Simulation summary

At the SOGGA level, CdSiAsP (I2₁2₁2₁) (constrained to the ZnSiAsP lattice) (remark: doubtful) shows a mean electronic dielectric constant ε_∞ of 11.95 and a mean long-wavelength refractive index of 3.456. According to GGA-PBEsol, Ca₆HfSe₂S₆ (Fm3̄m) has a mean electronic dielectric constant ε_∞ of 5.396, a mean long-wavelength refractive index of 2.323 and a signed birefringence (n_ε − n_ω) of 0.000. At the GGA-PBEsol level, K₅H₄Br (Immm) shows a mean electronic dielectric constant ε_∞ of 2.783 and a mean long-wavelength refractive index of 1.668. According to GGA-PBEsol, RbHI₂ (I4/mcm) has a mean electronic dielectric constant ε_∞ of 3.496, a mean long-wavelength refractive index of 1.870 and a signed birefringence (n_ε − n_ω) of -0.284. According to r²SCAN, cesium dichloroiodide (P6₃/mmc) has a mean electronic dielectric constant ε_∞ of 2.349, a mean long-wavelength refractive index of 1.533 and a signed birefringence (n_ε − n_ω) of 0.365. As measured, CsICl2 (R-3m) has a refractive index of 1.611 (at 589 nm, in the basal plane, grain immersion in white light). At the r2SCAN+D3(BJ)-ATM level, InGaAl₄P₂As₄ (Cm) ((100) plane strained biaxially by +3%, remaining dimensions unchanged) shows a mean electronic dielectric constant ε_∞ of 9.144 and a mean long-wavelength refractive index of 3.024. According to r²SCAN, RbBrF (I4/mmm) has a mean electronic dielectric constant ε_∞ of 2.686, a mean long-wavelength refractive index of 1.639 and a signed birefringence (n_ε − n_ω) of 0.412. According to r²SCAN, NaZnCdAlSe3S (P1) has a mean electronic dielectric constant ε_∞ of 5.165 and a mean long-wavelength refractive index of 2.273. According to PBEsol+D3(BJ), KNaGe₂H₆ (Pm) has a mean electronic dielectric constant ε_∞ of 4.105 and a mean long-wavelength refractive index of 2.026. According to HLE16, GeSnO₄ (Cc) has a mean electronic dielectric constant ε_∞ of 2.463 and a mean long-wavelength refractive index of 1.569. According to GGA-PBEsol, Mg4BiSbN6 (Cm) (remark: doubtful) has a mean electronic dielectric constant ε_∞ of 6.609 and a mean long-wavelength refractive index of 2.571. According to GGA-PBEsol, In₅GaAl₂O₁₂ (P1) has a mean electronic dielectric constant ε_∞ of 4.418 and a mean long-wavelength refractive index of 2.102.